Task: estimate the r2SCAN result for palmierite-type strontium orthovanadate (+1.5% uniaxial strain along [1-100]).
Answer: volume 14 Å³ per atom
In the lab, unstrained Sr3V2O8 (R-3m) shows a volume of 14.10 Å³/atom (diffraction).

Q: What does r2SCAN give for monoclinic AgSnBi2Te4 in P2/m, monoclinic?
A: The volume is 31 Å³ per atom.

Q: What does PBEsol give for orthorhombic lanthanum monogermanide in Cmcm, orthorhombic?
A: The volume is 26 Å³ per atom.
As measured, it has a volume of 26.46 Å³/atom (diffraction).

Task: estimate the vdW-DF2 result for orthorhombic BaGa2Se4 in Cccm, orthorhombic (+0.75% biaxial strain in the (010) plane).
Answer: volume 33 Å³ per atom